Crystal & Symmetry & Case & Functional & Remark & Result & lab value \\
\hline
Br2GeLa2 & - & nanosheet & DFT-LDA & - & conduction band minimum below the vacuum level 4.50 eV & - \\
F7KNi2Zn & Imma & - & PBE+U & - & a 7.115 Å; length of lattice vector b 7.394 Å; lattice parameter c 10.78 Å & - \\
MgO3Zn2 & Cmc21 & -2% axial strain in the [010] direction & DFT (PBEsol) & - & a 3.290 Å; length of lattice vector b 16.49 Å; lattice parameter c 5.214 Å; ρ_calc 4.767 g/cm3; average nearest-neighbor distance 1.966 Å; min. Zn–1NN distance 1.965 Å & - \\
YCu & Pm-3m & - & DFT (PBEsol) & - & compression modulus 77 GPa & bulk modulus = 70.1 GPa (single crystal, from measured single-crystal elastic constants) \\
GaIn3N4 & P3m1 & - & SCAN & - & cell volume per atom 14.5 Å³/atom & - \\
Mo3Te & Fm-3m & - & DFT (PBE) & doubtful: it includes the strain energy of another functional's geometry & E_f 0.59 eV/atom & - \\
B2 HgLa & - & - & r2SCAN meta-GGA & - & ρ_calc 9.501 g/cm3; average nearest-neighbor distance 3.378 Å; a 3.900 Å; mean distance d_avg of the 8 nearest atoms from the Hg site 3.378 Å & a = 3.837 Å \\
tungstic oxide (WO3) & Cmcm & uniaxially strained by +3.6% along [001], zero transverse strain & DFT (PBE) & - & energy relative to the unstrained structure 22.67 meV per atom; uniaxial stress (+ tensile, − compressive) 14.21 GPa & - \\
BiMg2Rb2Sb & P4mm & - & PBE+D3(BJ) & - & E_f -0.58 eV/atom & - \\
N3W4 & I4/mmm & - & DFT (PBEsol) & - & DOS within ~0.2 eV of EF 0.683 states/eV per atom & - \\
Mg3O4Zn & Pm-3m & at 10 GPa & DFT (PBEsol) & - & a 4.154 Å; ρ_calc 4.688 g/cm3; average nearest-neighbor distance 2.077 Å; min. O–1NN distance 2.077 Å; longest O–neighbour distance in the first coordination sphere 2.077 Å; change in cell volume -5.189 % & - \\
wurtzite ZnTe & P63mc & - & RPBE & - & cell volume per atom 30.6 Å³/atom & volume = 27.59 Å³/atom (diffraction) \\
STeV & P-3m1 & - & DFT-LDA & doubtful & arithmetic mean of the Voigt and Reuss shear moduli 26.46 GPa; aggregate Young's modulus Y (VRH) 68.19 GPa; second-order elastic constant C11 155.4 GPa; second-order elastic constant C12 41.91 GPa; second-order elastic constant C13 25.81 GPa; second-order elastic constant C33 54.21 GPa & - \\
Ni3Au & Pm-3m & - & revPBE & - & E_f 0.08 eV/atom & - \\
Ta3W4 & I4mm & - & MACE-MPA-0 (machine-learned potential) & without LO-TO splitting & top zone-centre optical mode 169 cm^-1 & - \\
Ni2ZnC & Fm-3m & - & DFT (PBEsol) & - & cell volume per atom 9.8 Å³/atom & - \\
HfTiN2 & C2/m & - & DFT-LDA & - & DOS within ~0.2 eV of EF 0.398 states/eV per atom & - \\
bismuth scandium oxide (BiScO3) & R3m & - & GW (G0W0 from PBEsol) & - & calculated band gap Eg 3.84 eV & - \\
Al2As3In2P & P1 & - & r2SCAN meta-GGA & - & cell volume per atom 24.8 Å³/atom & - \\
HfTi2NbN4 & Pmm2 & at 4.5 GPa & DFT (PBE) & - & cell volume per atom 10.3 Å³/atom & - \\
zinc dichloride (ZnCl2) & - & nanosheet, strained +2% along both in-plane axes & revPBE+D3(BJ) & without LO-TO splitting & top zone-centre optical mode 266 cm^-1 & - \\
rubidium iron tetrafluoride (RbFeF4) & P4/mmm & (001)-plane biaxial strain: +1% & PET-OMat-S (machine-learned potential) & - & energy relative to the unstrained structure 1.418 meV per atom; mean in-plane stress (negative in compression) 1.310 GPa & - \\
tellurium (Te) & C2/m & - & DFT-LDA & - & cell volume per atom 31.4 Å³/atom & Te (P3121): volume = 34.00 Å³/atom (diffraction) \\
BiCoTi & F-43m & - & DFT (PBEsol) & - & second-order elastic constant C44 48.39 GPa; Poisson's ratio (Hill) 0.310; longitudinal sound speed in the polycrystalline material 4.674 km s⁻¹; aggregate shear-wave velocity VS 2.451 km s⁻¹; Debye temperature (elastic) 314.1 K & - \\
L12 PtNi3 & Pm-3m & - & r2SCAN meta-GGA & - & DOS within ~0.2 eV of EF 1.178 states/eV per atom; near-EF spin polarization -77.99 %; largest local magnetic moment (spin contribution) 0.905 μB & - \\
zirconium titanate (ZrTiO4) & P-4m2 & at 4 GPa & PET-MAD-S 1.6 (machine-learned potential) & - & cell volume per atom 10.4 Å³/atom & - \\
In3AlSb4 & Cm & Cm order with 42% unlike pairs & WC & doubtful: it includes the strain energy of another functional's geometry & E_f -0.08 eV/atom & - \\
AgCrSeTe & R3m & (0001)-plane biaxial strain: +3% & HSE06 hybrid DFT & - & calculated band gap Eg 0.57 eV & - \\
INbP & P-6m2 & - & DFT-LDA & - & DOS within ~0.2 eV of EF 0.932 states/eV per atom & - \\
cubic lead titanium oxide & - & Pmmm initial structure & PBE0 & - & calculated band gap Eg 3.43 eV & - \\
anatase-type SnO2 & I41/amd & +1.2% biaxial strain in the (001) plane & r2SCAN meta-GGA & - & effective mass of electrons 0.25 mₑ & unstrained SnO2 (P42/mnm): electron mass = 0.3 m_e (density-of-states) \\
ReSTe3W & P3m1 & - & r²SCAN+rVV10 & - & DOS within ~0.2 eV of EF 0.500 states/eV per atom & - \\